{"compound": "ordered Hf0.4Zr0.6O2", "space_group": "R-3m, rhombohedral", "system": "at 2 GPa", "method": "GGA-PBEsol", "hole mass (harmonic mean over directions) [m_e]": 0.704}
{"compound": "iron(II) bromide", "system": "2D form, +3% biaxial strain in its plane", "method": "GGA-PBEsol", "mean distance to the nearest neighbour [Å]": 2.597, "height between the outermost atoms [Å]": 2.899, "shortest distance from Fe to its first shell of neighbours [Å]": 2.597, "longest distance from Fe to its first shell of neighbours [Å]": 2.597}
{"compound": "WV3As4", "space_group": "P-3m1", "method": "GGA-PBEsol", "volume [Å³ per atom]": 15}
{"compound": "Ga3As2Sb", "space_group": "P2/m", "method": "r²SCAN", "density of states within about 0.4 eV of the Fermi level [states/eV per atom]": 0.476}
{"compound": "In3P2As", "space_group": "Pmm2", "system": "-1% biaxial strain in the (001) plane", "method": "r²SCAN", "calculated smallest direct gap [eV]": 0.677}
{"compound": "Sn2CdS3", "space_group": "P-3m1, trigonal", "method": "HSE06", "calculated smallest direct gap [eV]": 0.637}
{"compound": "B2 RuAl", "space_group": "Pm-3m", "system": "+2% uniaxial strain along [111]", "experiment": "unstrained RuAl (Pm-3m): volume = 13.39 Å³/atom (diffraction)", "method": "GGA-PBEsol", "volume [Å³ per atom]": 13}
{"compound": "HfRhGe", "space_group": "P-62m, hexagonal", "system": "-2% biaxial strain in the (0001) plane", "method": "SevenNet-0 (machine-learned potential)", "energy relative to the unstrained cell [meV/atom]": 5.973, "mean in-plane stress, positive in tension [GPa]": -2.963}
{"compound": "TiNbCSi", "space_group": "R3m, rhombohedral", "method": "MS2", "density of states within about 0.2 eV of the Fermi level [states/eV per atom]": 0.574, "mean Fermi velocity [10⁵ m/s]": 4.356}
{"compound": "W2Hf2SeTe7", "space_group": "P3m1", "method": "rev-vdW-DF2", "density of states within about 0.4 eV of the Fermi level [states/eV per atom]": 0.380}
{"compound": "NbWS4", "space_group": "P-6m2, hexagonal", "method": "GFN1-xTB (tight binding)", "volume [Å³ per atom]": 17}
{"compound": "CdSSe4", "space_group": "Pmn21, orthorhombic", "system": "+1.6% uniaxial strain along [100], other dimensions held", "method": "PBE+D3(BJ)", "hole mass (harmonic mean over directions) [m_e]": 0.405, "energy relative to the unstrained cell [meV/atom]": 1.140, "uniaxial stress, positive in tension [GPa]": 0.841}
{"compound": "ZrTaN2", "space_group": "P-6, hexagonal", "method": "SevenNet-l3i5 (machine-learned potential)", "energy of formation [eV per atom]": -1.3}
{"compound": "silicon", "space_group": "C2/m, monoclinic", "system": "+2.4% uniaxial strain along [100]", "method": "GGA-PBEsol", "energy relative to the unstrained cell [meV/atom]": 4.266, "uniaxial stress, positive in tension [GPa]": 2.806}
{"compound": "indium(III) chloride", "system": "2D form", "method": "LDA", "calculated smallest direct gap [eV]": 3.870}
{"compound": "Mg7Nb", "space_group": "Fm-3m, cubic", "method": "GGA-PBE", "shear modulus (Hill average) [GPa]": 29.46, "Young's modulus (Hill average) [GPa]": 74.02, "elastic constant C11 [GPa]": 69.45, "elastic constant C12 [GPa]": 41.17, "elastic constant C44 [GPa]": 47.94, "Poisson's ratio (Hill average)": 0.256}
{"compound": "Mg3Zn5S7Se", "space_group": "P3m1", "system": "-1% biaxial strain in the (11-20) plane", "method": "GGA-PBEsol", "calculated band gap [eV]": 1.7}
{"compound": "CsNiRhF6", "space_group": "Imma", "method": "PBE+U", "volume [Å³ per atom]": 16}
{"compound": "WMoN2Br2", "space_group": "P-6m2", "method": "GGA-PBE", "density of states within about 0.2 eV of the Fermi level [states/eV per atom]": 0.703}
{"compound": "SnSiO4", "space_group": "P2", "system": "+2.4% biaxial strain in the (010) plane", "method": "GGA-PBEsol", "hole mass (harmonic mean over directions) [m_e]": 4.808, "energy relative to the unstrained cell [meV/atom]": 4.182, "mean in-plane stress, positive in tension [GPa]": 1.899}
{"compound": "HfSi7C8", "space_group": "P3m1, trigonal", "method": "GGA-PBEsol", "density [g/cm³]": 4.463, "mean distance to the nearest neighbour [Å]": 1.906, "lattice constant a [Å]": 3.123, "lattice constant c [Å]": 20.75, "mean distance from the Hf site to its 4 nearest neighbours [Å]": 2.096}
{"compound": "LaAlSe3", "space_group": "P63/mmc, hexagonal", "method": "LDA", "remark": "doubtful: it includes the strain energy of another functional's geometry", "energy of formation [eV per atom]": -1.3}
{"compound": "rock salt scandium nitride", "system": "+1.5% uniaxial strain along [001], other dimensions held", "method": "PET-MAD-S 1.6 (machine-learned potential)", "energy relative to the unstrained cell [meV/atom]": 2.951, "uniaxial stress, positive in tension [GPa]": 5.599}
{"compound": "Ca2SrTi3O9", "space_group": "Amm2, orthorhombic", "system": "-4.5% uniaxial strain along [100], other dimensions held", "method": "GGA-PBEsol", "calculated smallest direct gap [eV]": 2.524}
{"compound": "ordered Zr0.5Ti0.5SeTe", "system": "2D form", "method": "WC", "remark": "doubtful", "work function [eV]": 4.9}
{"compound": "KAg2PS4", "space_group": "I-42m", "system": "+3% biaxial strain in the (100) plane", "method": "GGA-PBEsol", "energy relative to the unstrained cell [meV/atom]": 4.997, "mean in-plane stress, positive in tension [GPa]": 1.217}
{"compound": "rock salt hafnium nitride", "system": "on the lattice of ScN", "experiment": "unstrained HfN (Fm-3m): bulk modulus = 260 GPa", "method": "GGA-PBE", "bulk modulus [GPa]": 295}
{"compound": "argutite (germania)", "system": "+2.25% biaxial strain in the (110) plane, other dimensions held", "experiment": "unstrained GeO2 (rutile, P42/mnm): band gap = 4.68 eV (10 K, optical absorption)", "method": "HSE06@PBE", "calculated band gap [eV]": 2.3}
{"compound": "Ba2CaTi3O9", "space_group": "Amm2", "method": "GGA-PBEsol", "hole mass (harmonic mean over directions) [m_e]": 1.272}
{"compound": "Pb2SSe", "space_group": "R-3m", "method": "revTPSS", "remark": "doubtful: it includes the strain energy of another functional's geometry", "energy of formation [eV per atom]": -0.5}
{"compound": "In", "space_group": "Fm-3m", "experiment": "In (I4/mmm): volume = 26.14 Å³/atom (diffraction)", "method": "GGA-PBEsol", "volume [Å³ per atom]": 26}
{"compound": "ZrSnSSe3", "space_group": "P3m1, trigonal", "system": "-1.2% biaxial strain in the (0001) plane", "method": "rev-vdW-DF2", "remark": "doubtful: the gap is so narrow that the bands may be inverted", "mean electron mass [electron masses]": 0.40}